{"compound": "IInPTa", "space_group": "P3m1", "system": "2D form, 1 layer", "method": "DFT (LDA)", "theoretical energy gap [eV]": 0.00}
{"compound": "TaSi3C2Ge2", "space_group": "P3m1", "system": "(11-20) surface, 5.1 Å film", "method": "DFT-PBEsol", "theoretical energy gap [eV]": 0.00}
{"compound": "hafnium zirconate", "space_group": "Pc", "method": "HSE06@PBE", "theoretical energy gap [eV]": 5.98}
{"compound": "C₂CaMgN₄(010) slab", "space_group": "C2/m", "system": "3.4 Å film", "method": "DFT-PBEsol", "theoretical energy gap [eV]": 3.86}
{"compound": "ScGaAlN3", "space_group": "Imm2", "system": "(010) surface, 6.5 Å film", "method": "RPBE", "theoretical energy gap [eV]": 1.97}
{"compound": "hafnium monosilicide(10-10) slab", "space_group": "P6₃/mmc", "system": "9.7 Å film", "method": "WC", "theoretical energy gap [eV]": 0.00}
{"compound": "Tl2ZnI4", "space_group": "P21", "method": "DFT-PBE", "theoretical energy gap [eV]": 2.94}
{"compound": "thallium monofluoride-II", "system": "2D form, 1 layer", "method": "HSE06@PBE", "theoretical energy gap [eV]": 4.60}
{"compound": "NbSn2", "space_group": "Fddd", "system": "(010) surface, 7.4 Å film", "expt.": "bulk NbSn2 (Fddd): band gap 0 eV (a metal, no gap)", "method": "DFT (r2SCAN)", "theoretical energy gap [eV]": 0.00}
{"compound": "Pb2STe", "space_group": "C2/m", "system": "(010) surface, 11.0 Å film", "method": "HSE06@PBE", "remark": "doubtful: the step to a band edge, which was taken from another method's bands, may not hold here", "theoretical energy gap [eV]": 0.56}
{"compound": "AsBGaSb", "space_group": "R3m", "method": "HSE06@PBE", "theoretical energy gap [eV]": 1.18}
{"compound": "Bi₂Ge₂Se₅", "space_group": "P-3m1", "system": "2D form, 1 layer", "method": "DFT (LDA)", "theoretical energy gap [eV]": 0.60}
{"compound": "PbCaO2", "space_group": "Pmma", "method": "LAK", "theoretical energy gap [eV]": 2.12}
{"compound": "rutile hafnium(IV) oxide(001) slab", "space_group": "P4₂/mnm", "system": "8.0 Å film", "expt.": "bulk HfO2 (monoclinic, P21/c): band gap 6.0 eV (approximate)", "method": "HSE06@PBE", "theoretical energy gap [eV]": 4.77}
{"compound": "Al₄PSb₃", "space_group": "Pmm2", "method": "mBJ", "theoretical energy gap [eV]": 1.26}
{"compound": "Cd₂SSe(11-20) slab", "space_group": "R3m", "system": "4.2 Å film", "method": "DFT-PBEsol", "theoretical energy gap [eV]": 1.98}
{"compound": "3R-tantalum disulphide", "method": "PBE+rVV10L", "theoretical energy gap [eV]": 0.00}
{"compound": "H₃La₄N₃", "space_group": "P2/m", "method": "revPBE", "theoretical energy gap [eV]": 1.24}
{"compound": "WMo2S6", "space_group": "Cm", "method": "PBE+D3(BJ)", "theoretical energy gap [eV]": 0.81}
{"compound": "gold", "space_group": "Fm-3m", "expt.": "band gap 0 eV (a metal, no gap)", "method": "r²SCAN+rVV10", "theoretical energy gap [eV]": 0.00}
{"compound": "yttrium orthoniobate", "space_group": "P2₁/c", "expt.": "YNbO4 (C2/c): optical gap 4.4 eV (luminescence excitation spectrum)", "method": "HSE06@PBE", "theoretical energy gap [eV]": 4.04}
{"compound": "Mo₃SSeTe₆W", "space_group": "Pm", "method": "GW (G0W0@PBE)", "theoretical energy gap [eV]": 0.89}
{"compound": "Al₃Cu₂In(110) slab", "space_group": "Fmm2", "system": "4.4 Å film", "method": "PW91", "theoretical energy gap [eV]": 0.00}
{"compound": "Pb9Cd3Se4S2Te6", "space_group": "C2/m", "method": "HSE06@PBE", "theoretical energy gap [eV]": 0.88}
{"compound": "dicalcium lead tetraoxide(010) slab", "space_group": "Pbam", "system": "19.8 Å film", "expt.": "bulk Ca2PbO4 (orthorhombic, Pbam): band gap 2.94 eV (powder)", "method": "HSE06@PBE", "theoretical energy gap [eV]": 2.65}
{"compound": "HgSeTeZn(11-20) slab", "space_group": "P3m1", "system": "4.3 Å film", "method": "hybrid DFT (HSE06)", "theoretical energy gap [eV]": 2.88}
{"compound": "Cu₂NbTi(100) slab", "space_group": "P2/m", "system": "9.6 Å film", "method": "DFT-PBEsol", "theoretical energy gap [eV]": 0.00}
{"compound": "AlGaF6", "space_group": "P4/mmm", "method": "PBE+D3(BJ)", "theoretical energy gap [eV]": 5.20}
{"compound": "CdSnO3", "space_group": "C2/m", "system": "(001) surface, 21.6 Å film", "expt.": "bulk CdSnO3 (Pnma): band gap 3.0 eV (powder)", "method": "DFT-PBEsol", "theoretical energy gap [eV]": 0.73}
{"compound": "zircon-type hafnium(IV) silicate(110) slab", "system": "7.0 Å film", "expt.": "bulk HfSiO4 (amorphous): band gap 6.0 eV", "method": "HSE06@PBE", "theoretical energy gap [eV]": 6.08}
{"compound": "β-carborundum", "expt.": "band gap 2.39 eV (cubic, 300 K)", "method": "HSE06@PBE", "theoretical energy gap [eV]": 2.28}
{"compound": "Li7Sn2", "space_group": "Cmmm", "method": "DFT-PBEsol", "theoretical energy gap [eV]": 0.00}